DFT results

| Formula | Space group | Functional | Remark | Result | experiment |
|---|---|---|---|---|---|
| C16H14N4S2 | Pc | r2SCAN+rVV10 | - | me* along b 1.3 m_0; CB effective mass me* at 12° from the a* direction 1.6 m_0; electron effective mass at 12° from the c axis 9.8 m_0 | - |
| Zr6PtAl2 | P-62m | r2SCAN | - | ε2 at 3 eV excluding the intraband (Drude) term 14; ε2 at 5 eV excluding the intraband (Drude) term 9.0 | - |
| Na3CeNp2Se6 | C2/m | r2SCAN+rVV10 | - | density-of-states mass of conduction electrons 0.84 m_0; effective density of states at the conduction band edge at 300 K 1.9e+19 per cm³; energy distance to the next-lowest conduction band with the same spin orientation 0.19 eV; energy of the opposite-spin conduction band minimum above the CBM 0.45 eV; hole density-of-states effective mass 19 m_0; effective DOS Nv (T = 300 K) 2.1e+21 per cm³ | - |
| LaPd3Ge | Cmcm | r2SCAN | - | volume-normalized absorption cross section of a small nanosphere in water (400–700 nm) 17 μm²/μm³; volume-normalized absorption cross section of a small nanosphere in water (700–1350 nm) 5.3 μm²/μm³ | - |
| Sr2Pd4GaSn3 | P-4m2 | r2SCAN | - | 4d orbital population per Pd atom (occupied states) 9.4; barycentre of the filled part of the Pd 4d band referenced to the Fermi energy -3.28 eV; 4s orbital population per Ga atom (occupied states) 1.4; barycentre of the filled part of the Ga 4s band referenced to the Fermi energy -6.14 eV; 4p orbital population per Ga atom (occupied states) 2.2; barycentre of the filled part of the Ga 4p band referenced to the Fermi energy -2.64 eV | - |
| Sc4GaTe2Se | P2/m | r2SCAN | - | color coordinate L* 65; CIE a* 3; CIELAB b* 1; C*ab 4 | - |
| Sr3Ce2ZrAs6 | C2/m | HSE06 | - | calculated smallest direct band-gap energy Eg,dir 1.04 eV; calculated Eg^SOC 0.59 eV | - |
| La2Ni2GaAl | Pm | r2SCAN | - | average Bader volume of La 21.9 Å^3; average Bader volume of Ni 20.1 Å^3; average Bader volume of Ga 20.2 Å^3; average Bader volume of Al 15.0 Å^3 | - |
| Gd2Re3Si5 | P4/mnc | r2SCAN | - | mean atomic volume 17 A^3/atom | - |
| La3Y3ScSe8 | R-3m | r2SCAN+rVV10 | - | mean atomic volume 27 A^3/atom | - |
| ThAu2Al2 | P4/nmm | r2SCAN | - | (ρλ)_max (worst transport axis) 28.0 ×10⁻¹⁶ Ω m² | - |
| CrNi15Sn4 | P4/mmm | r2SCAN | - | calculated bandgap 0.0 eV | - |
| ErPdAl | Pnma | r2SCAN | - | ε2 at 0.5 eV excluding the intraband (Drude) term 47; ε2 at 0.75 eV excluding the intraband (Drude) term 36; ε2 at 1 eV excluding the intraband (Drude) term 36; ε2 at 1.25 eV excluding the intraband (Drude) term 36; ε2 at 1.5 eV excluding the intraband (Drude) term 30; ε2 at 2 eV excluding the intraband (Drude) term 18 | - |
| TaSe5 | Cmcm | r2SCAN+rVV10 | - | average interband ε₂ between 800 and 2500 nm 21 | - |
| magnesium iodate (Mg(IO3)2) | P2_1 | r2SCAN | - | bulk modulus B 34 GPa | bulk modulus 22.2 GPa (powder, high-pressure XRD) |
| RbKP3 | Fmmm | r2SCAN+rVV10 | - | Vzz at the Rb nucleus 2.73 ×10²¹ V/m²; Rb-site field-gradient asymmetry parameter 0.75; Rb quadrupolar coupling constant CQ (absolute value) 8.81 MHz; highest pure quadrupole resonance frequency of rubidium 4.81 MHz; Vzz at the K nucleus 1.36 ×10²¹ V/m²; K-site field-gradient asymmetry parameter 0.45 | - |
| CuHg2GaSe4 | I-4 | r2SCAN+rVV10 | - | Vzz at the Cu nucleus -0.64 ×10²¹ V/m²; Cu-site field-gradient asymmetry parameter 0.00; Cu quadrupolar coupling constant CQ (absolute value) 3.38 MHz; highest pure quadrupole resonance frequency of copper 1.69 MHz; Vzz at the Ga nucleus -0.60 ×10²¹ V/m²; Ga-site field-gradient asymmetry parameter 0.00 | - |
| wadeite-type Rb2SnSi3O9 | - | r2SCAN | - | modulus of rigidity 49.9 GPa; elastic modulus (E) 124 GPa; Poisson ratio (ν) 0.24; D_calc 4.02 g/cm³; K 79.0 GPa; universal elastic anisotropy index 0.11 | - |
| HfZrPt4Zn2 | P4/mmm | r2SCAN | - | average net Bader charge per Hf atom 1.87 e; average net Bader charge per Zr atom 1.80 e; average net Bader charge per Pt atom -1.08 e; average net Bader charge per Zn atom 0.32 e | - |
| C16H20MnN2O18 | P-1 | r2SCAN+U+rVV10 shifted to the HSE06 gap | - | calculated blueshift of the absorption onset from the bandgap 0.02 eV; lowest photon energy with direct absorption coefficient α_dir ≥ 10 μm⁻¹ 3.72 eV; α_direct at λ = 589 nm 5.1 per μm; limiting efficiency of a 0.5-micrometre-thick solar cell based on the direct absorption spectrum 7.9 % | - |
| Sr2CuF6 | Cmce | r2SCAN | - | density-of-states mass of conduction electrons 26 m_0; effective density of states at the conduction band edge at 300 K 3.2e+21 per cm³; energy distance to the next-lowest conduction band with the same spin orientation 0.00 eV; energy of the opposite-spin conduction band minimum above the CBM 2.88 eV; hole density-of-states effective mass 21 m_0; effective DOS Nv (T = 300 K) 2.5e+21 per cm³ | - |
| Cs2Sr2IrO6 | C2/m | HSE06 | - | calculated bandgap 2.3 eV | - |
| ScHfCuGa | F-43m | r2SCAN | metallic, and in good metals electrons carry most of the heat | Pugh's ratio B/G 2.54; speed of sound (longitudinal) 4.51 km s⁻¹; sound velocity vT (shear mode) 2.29 km s⁻¹; average elastic wave velocity vm 2.57 km s⁻¹; TD 294 K; theoretical minimum κL 0.75 W/m-K | - |
| C10H10BrClN2OS | P-1 | r2SCAN+rVV10 | - | 2p orbital population per C atom (occupied states) 2.7; occupied C 2p band center relative to the valence band maximum -5.42 eV; 1s orbital population per H atom (occupied states) 0.6; occupied H 1s band center relative to the valence band maximum -6.42 eV; 2p orbital population per O atom (occupied states) 4.6; occupied O 2p band center relative to the valence band maximum -4.03 eV | - |
| Cu13SnVAs2S16 | Cc | r2SCAN | - | occupied V 3d band center relative to the valence band maximum -3.17 eV; 4s orbital population per As atom (occupied states) 1.6; occupied As 4s band center relative to the valence band maximum -13.14 eV; 4p orbital population per As atom (occupied states) 2.7; 3p orbital population per S atom (occupied states) 4.8; occupied S 3p band center relative to the valence band maximum -4.36 eV | - |
| potassium dithioferrate (KFeS2) | C2/c | r2SCAN | - | TN 313 K; TMF 2000 K; θCW -2310 K; magnon band width 237 meV; largest spin-wave velocity 98 km s⁻¹; lowest magnon propagation speed 9.8 km s⁻¹ | Néel temperature 250 K (by neutron diffraction and heat capacity) |
| Zr2Mn2C3 | C2/m | r2SCAN + SOC | - | magneto-crystalline anisotropy energy density K_MCA 0.40 MJ/m³; magnetocrystalline anisotropy (MCA) 0.11 meV per magnetic atom | - |
| Sb4Se3S3 | P21/m | r2SCAN+rVV10 shifted to the HSE06 gap | - | calculated blueshift of the absorption onset from the bandgap 0.15 eV; lowest photon energy with direct absorption coefficient α_dir ≥ 10 μm⁻¹ 2.17 eV; α_direct at λ = 589 nm 7.6 per μm; limiting efficiency of a 0.5-micrometre-thick solar cell based on the direct absorption spectrum 25.3 % | - |
| Ta2Nb6V | P-1 | r2SCAN | - | magnitude of the V spin magnetic moment with spin-orbit coupling 1.55 Bohr magnetons | - |
| C15H21NO3 | P2_1 | r2SCAN+rVV10 | - | average net Bader charge per C atom 0.26 e; average net Bader charge per H atom 0.03 e; average net Bader charge per O atom -1.15 e; average net Bader charge per N atom -1.07 e | - |
| K2Na2NpO4 | C2/m | r2SCAN+U | - | opposite-spin valence band edge below the VBM 1.73 eV; opposite-spin conduction band edge above the CBM 0.03 eV | - |
| Hf2PSe | R3m | r2SCAN | - | stiffness coefficient c11 200 GPa; stiffness coefficient c12 69.8 GPa; stiffness coefficient c13 106 GPa; stiffness coefficient c33 208 GPa; stiffness coefficient c44 76.5 GPa; stiffness coefficient c14 -20.9 GPa | - |